With DFT (PBEsol), we obtain for FrAgF5 in C2/m (-1% biaxial strain in the (010) plane) a lowest optical phonon frequency at Γ (imaginary shown as negative) of 42.91 cm⁻¹. When InLiS2 (Pna21) is measured, the volume is 22.43 Å³/atom (diffraction). Calculations on InLiS₂ in #115 with TM yield an average volume per atom of 22.2 Å³ per atom. Calculations on TiZnZr in #107 with hybrid DFT (HSE06) yield an average volume per atom of 18.4 Å³ per atom. Calculations on Ga3Al2P2Sb3 in R3m (+1% biaxial strain in the (0001) plane) with DFT (r2SCAN) yield a lowest optical phonon frequency at Γ (imaginary shown as negative) of 38.33 cm⁻¹. With rVV10, we obtain for rocksalt CV in #225 (+1.12% [110]/[001] shear strain) an electronic density of states near the Fermi level (within about 0.2 eV) of 0.593 states/eV per atom, an avg. Fermi velocity v_F of 4.480 10⁵ m/s, a strain energy E_s of 0.646 meV atom⁻¹ and a shear stress of 2.044 GPa. Calculations on NZr₂ in #58 with DFT (r2SCAN) yield an average volume per atom of 16.1 Å³ per atom. Calculations on AlN₆ScY₄ in #12 with PBE0+SOC yield an average volume per atom of 13.1 Å³ per atom. As measured, CaO4W (I41/a) has a volume of 13.03 Å³/atom (diffraction). Calculations on scheelite CaO₄W with DFT (r2SCAN) yield an average volume per atom of 13.0 Å³ per atom. With hybrid DFT (HSE06), we obtain for Ca₂SSe₂Sr in #71 a theoretical band gap of 3.04 eV. With BEEF-vdW, we obtain for BiInO2S in P4mm an elastic stiffness coefficient c33 of 117.3 GPa, an elastic stiffness coefficient c44 of 5.80 GPa, a Hill-averaged Poisson ratio of 0.379, a polycrystalline longitudinal sound velocity of 3.988 km/s, a shear sound speed (polycrystalline) of 1.759 km/s and a Θ_D (elastic) of 220.6 K. With DFT (PBEsol), we obtain for CoMn₄PdTi₆ in #139 a bulk modulus K of 195 GPa. Calculations on TaNi6Al in P4/mmm with HISS yield an electronic density of states near the Fermi level (within about 0.2 eV) of 0.112 states/eV per atom.